Benchmark for C4H5AgN2 (P21/c)

### Volume
| source | value | notes |
|---|---|---|
| r2SCAN+rVV10 | 9.73 Å³/atom | calculated |
| measured | 10.59 Å³/atom | 250 K, diffraction |